- AsTaY (space group I4/mmm), (001) biaxial strain, ε = +0.75%: HSEsol atomic volume 20.0 Å³ per atom
- AgBiLiLuTe4 (space group P2/m): AM05 atomic volume 27.9 Å³ per atom
- Rh3V (space group Pm-3m): DFT (LDA) atomic volume 13.0 Å³ per atom; vs experiment: volume 13.55 Å³/atom (diffraction)
- ordered HgS0.75Te0.25 (space group Amm2): DFT (LDA) atomic volume 26.9 Å³ per atom